Benchmark for C6H21Cl3N2 (P21)

Volume
- calculated, r²SCAN+rVV10: 9.35 Å³/atom
- expt.: 9.87 Å³/atom (diffraction)